First-principles data

crystal  space group  system  functional  result  lab value
Al3 Co2 Pd1  P4/mmm  -  DFT-r2SCAN  ρ 6.887 g/cm^3; average distance from each atom to its closest neighbor 2.490 angstrom; a-axis lattice constant 2.807 angstrom; lattice parameter c 9.340 angstrom; Pd-site bond length averaged over the 8 nearest neighbours 2.662 angstrom  -
rhodium monosilicide  P2_1/c  -  DFT-r2SCAN  ρ 8.244 g/cm^3; average distance from each atom to its closest neighbor 2.403 angstrom; a-axis lattice constant 4.563 angstrom; lattice constant b 4.567 angstrom; lattice parameter c 5.585 angstrom; cell angle beta (conventional cell) 114.9 °  a = 4.588, b = 4.568, c = 5.535 Å (on the paper's own axes); RhSi (B20, P213): density = 8.5 g/cm³ (X-ray density)
magnesium aluminum oxide  Imma  -  DFT-r2SCAN  ρ 3.639 g/cm^3; average distance from each atom to its closest neighbor 1.841 angstrom; a-axis lattice constant 5.650 angstrom; lattice constant b 5.715 angstrom; lattice parameter c 8.040 angstrom; first-shell ⟨d⟩ at the Al site 1.880 angstrom  MgAl2O4 (spinel, Fd-3m): density = 3.6 g/cm³ (296 K)
HfV2S3Se3  P3m1  -  r2SCAN+D3(BJ)  ρ 5.505 g/cm^3; average distance from each atom to its closest neighbor 2.466 angstrom; a-axis lattice constant 3.477 angstrom; lattice parameter c 17.68 angstrom; V-site bond length averaged over the 6 nearest neighbours 2.458 angstrom  -
Au2 In1 Pd3  P-6m2  -  DFT-r2SCAN  ρ 13.41 g/cm^3; average distance from each atom to its closest neighbor 2.807 angstrom; a-axis lattice constant 2.900 angstrom; lattice parameter c 14.08 angstrom; Pd-site bond length averaged over the 12 nearest neighbours 2.842 angstrom  -
Ag1 Cu1 S4 Sb2  I-42m  -  DFT-PBEsol  ρ 5.393 g/cm^3; average distance from each atom to its closest neighbor 2.423 angstrom; a-axis lattice constant 6.607 angstrom; lattice parameter c 7.663 angstrom; Sb-site bond length averaged over the 4 nearest neighbours 2.607 angstrom  -
A15 Nb3Rh  -  +1.5% equibiaxial strain in (001)  DFT-r2SCAN  ρ 9.098 g/cm^3; average distance from each atom to its closest neighbor 2.660 angstrom; smallest first-neighbour distance of niobium 2.551 angstrom; longest Nb–neighbour distance in the first coordination sphere 3.188 angstrom; strain along the (001) plane normal -0.875 %  -
Fe1 Ge1 Ni2  Fm-3m  -  DFT-r2SCAN  ρ 8.761 g/cm^3; average distance from each atom to its closest neighbor 2.474 angstrom; a-axis lattice constant 5.712 angstrom; Ni-site bond length averaged over the 8 nearest neighbours 2.474 angstrom  -
ordered Na2AgBr1.5Cl1.5  Amm2  -  DFT-r2SCAN  ρ 3.829 g/cm^3; average distance from each atom to its closest neighbor 2.807 angstrom; a-axis lattice constant 5.740 angstrom; lattice constant b 5.743 angstrom; lattice parameter c 17.20 angstrom; average distance from Cl to its 6 nearest neighbors 2.848 angstrom  -
ordered Ta0.5Nb0.5Pd5  C2/m  -  DFT-r2SCAN  ρ 12.20 g/cm^3; average distance from each atom to its closest neighbor 2.722 angstrom; a-axis lattice constant 7.921 angstrom; lattice constant b 7.924 angstrom; lattice parameter c 6.133 angstrom; cell angle beta (conventional cell) 108.8 °  -
Sb1 Sc3  Pm-3n  -  DFT-r2SCAN  ρ 4.675 g/cm^3; average distance from each atom to its closest neighbor 2.919 angstrom; a-axis lattice constant 5.670 angstrom; Sc-site bond length averaged over the 14 nearest neighbours 3.295 angstrom  -
Ge3 Hf2 Mn3 Sc1  Amm2  -  DFT-r2SCAN  ρ 8.605 g/cm^3; average distance from each atom to its closest neighbor 2.632 angstrom; a-axis lattice constant 3.776 angstrom; lattice constant b 11.82 angstrom; lattice parameter c 6.785 angstrom; average distance from Sc to its 15 nearest neighbors 3.106 angstrom  -
ordered MnHgS0.5Te1.5  R3m  -  DFT-PBEsol  ρ 6.430 g/cm^3; average distance from each atom to its closest neighbor 2.593 angstrom; a-axis lattice constant 4.415 angstrom; lattice parameter c 42.49 angstrom; Mn-site bond length averaged over the 4 nearest neighbours 2.643 angstrom  -
Mn2FeHf3Sb6  P-31m  -  DFT-r2SCAN  ρ 8.606 g/cm^3; average distance from each atom to its closest neighbor 2.810 angstrom; a-axis lattice constant 7.064 angstrom; lattice parameter c 6.392 angstrom; average distance from Mn to its 6 nearest neighbors 2.789 angstrom; average distance from Fe to its 6 nearest neighbors 2.773 angstrom  -
Ba2 Nb2 O8 Sr1  R-3m  -  DFT-r2SCAN  ρ 5.083 g/cm^3; average distance from each atom to its closest neighbor 2.008 angstrom; a-axis lattice constant 6.030 angstrom; lattice parameter c 21.05 angstrom; Nb-site bond length averaged over the 4 nearest neighbours 1.847 angstrom  -
Ag2 Mn1 Sn1 Te4  I-42m  -  DFT-r2SCAN  ρ 5.660 g/cm^3; average distance from each atom to its closest neighbor 2.767 angstrom; a-axis lattice constant 6.369 angstrom; lattice parameter c 13.02 angstrom; Mn-site bond length averaged over the 4 nearest neighbours 2.756 angstrom  -
Al1 Cu2 O1 Se3 Tl1  P1  -  DFT-r2SCAN  ρ 6.224 g/cm^3; average distance from each atom to its closest neighbor 2.162 angstrom; a-axis lattice constant 5.465 angstrom; lattice constant b 5.467 angstrom; lattice parameter c 6.649 angstrom; first-shell ⟨d⟩ at the Tl site 2.372 angstrom  -
C2 Ge1 Mo4 Sb1  P-6m2  -  DFT-r2SCAN  ρ 8.903 g/cm^3; average distance from each atom to its closest neighbor 2.295 angstrom; a-axis lattice constant 3.208 angstrom; lattice parameter c 12.60 angstrom; Mo-site bond length averaged over the 3 nearest neighbours 2.144 angstrom  -
lanthanum zirconium oxide  C2/m  -  DFT-r2SCAN  ρ 4.745 g/cm^3; average distance from each atom to its closest neighbor 2.059 angstrom; a-axis lattice constant 7.188 angstrom; lattice constant b 10.03 angstrom; lattice parameter c 5.651 angstrom; cell angle beta (conventional cell) 100.5 °  La2Zr2O7 (Fd-3m): density = 6.05 g/cm³
Ag2 Pb1 S2 Se2 Ti1  C2  -  DFT-PBEsol  ρ 6.171 g/cm^3; average distance from each atom to its closest neighbor 2.427 angstrom; a-axis lattice constant 10.06 angstrom; lattice constant b 6.951 angstrom; lattice parameter c 6.535 angstrom; cell angle beta (conventional cell) 125.3 °  -
Ca1 Ge1 O5 Zr1  C2/c  -  DFT-HSE06  ρ 4.377 g/cm^3; average distance from each atom to its closest neighbor 1.879 angstrom; a-axis lattice constant 6.882 angstrom; lattice constant b 9.130 angstrom; lattice parameter c 7.478 angstrom; cell angle beta (conventional cell) 113.5 °  -
Al3Co4Si4  I-43m  -  DFT-r2SCAN  ρ 4.662 g/cm^3; average distance from each atom to its closest neighbor 2.260 angstrom; a-axis lattice constant 6.736 angstrom; Al-site bond length averaged over the 8 nearest neighbours 2.769 angstrom  -
CuInSnTe3Se  P1  -  DFT-HSE06  ρ 5.663 g/cm^3; average distance from each atom to its closest neighbor 2.582 angstrom; a-axis lattice constant 6.046 angstrom; lattice constant b 6.052 angstrom; lattice parameter c 7.380 angstrom; Cu-site bond length averaged over the 4 nearest neighbours 2.596 angstrom  -
Au1 Hf2 Nb1  P4/mmm  -  DFT-r2SCAN  ρ 13.78 g/cm^3; average distance from each atom to its closest neighbor 2.927 angstrom; a-axis lattice constant 3.406 angstrom; lattice parameter c 6.719 angstrom; Hf-site bond length averaged over the 14 nearest neighbours 3.131 angstrom  -
MgBeSn2P2As2  P1  -  DFT-HSE06  ρ 4.278 g/cm^3; average distance from each atom to its closest neighbor 2.347 angstrom; a-axis lattice constant 5.699 angstrom; lattice constant b 5.704 angstrom; lattice parameter c 7.009 angstrom; average distance from Be to its 4 nearest neighbors 2.252 angstrom  -
Al1 Pt1 Zr1  P6_3/mmc  -  DFT-r2SCAN  ρ 10.06 g/cm^3; average distance from each atom to its closest neighbor 2.715 angstrom; a-axis lattice constant 4.506 angstrom; lattice parameter c 5.883 angstrom; Zr-site bond length averaged over the 14 nearest neighbours 2.982 angstrom  -
rock salt cadmium(II) sulfide  Fm-3m  uniaxially strained by +0.5% along [110]  DFT-r2SCAN  ρ 5.885 g/cm^3; average distance from each atom to its closest neighbor 2.726 angstrom; smallest first-neighbour distance of sulfur 2.726 angstrom; longest S–neighbour distance in the first coordination sphere 2.734 angstrom; average Poisson strain -0.150 %  unstrained CdS (phase not stated): density = 4.82 g/cm³ (single crystal, hexagonal, class 6mm)
As4 In5 N1  Imm2  -  DFT-r2SCAN  ρ 5.812 g/cm^3; average distance from each atom to its closest neighbor 2.458 angstrom; a-axis lattice constant 4.153 angstrom; lattice constant b 20.99 angstrom; lattice parameter c 5.820 angstrom; first-shell ⟨d⟩ at the In site 2.498 angstrom  -
Cl1 I5 Ir1 P3 Rh2  Cm  -  r2SCAN+D3(BJ)  ρ 6.463 g/cm^3; average distance from each atom to its closest neighbor 2.447 angstrom; a-axis lattice constant 6.387 angstrom; lattice constant b 11.07 angstrom; lattice parameter c 8.440 angstrom; cell angle beta (conventional cell) 90.10 °  -
ordered Na0.5Li0.5BeP  P-3m1  -  DFT-PBEsol  ρ 1.991 g/cm^3; average distance from each atom to its closest neighbor 2.365 angstrom; a-axis lattice constant 3.652 angstrom; lattice parameter c 7.934 angstrom; P-site bond length averaged over the 3 nearest neighbours 2.110 angstrom  -
ordered Zr0.5Ti0.5Se1.5Te0.5  P3m1  -  r2SCAN+rVV10  ρ 5.512 g/cm^3; average distance from each atom to its closest neighbor 2.655 angstrom; a-axis lattice constant 3.729 angstrom; lattice parameter c 12.60 angstrom; Ti-site bond length averaged over the 6 nearest neighbours 2.673 angstrom  -
ordered Cs0.5Rb0.5MgAs  P4mm  -  DFT-r2SCAN  ρ 3.843 g/cm^3; average distance from each atom to its closest neighbor 3.019 angstrom; a-axis lattice constant 4.617 angstrom; lattice parameter c 8.449 angstrom; As-site bond length averaged over the 4 nearest neighbours 2.723 angstrom  -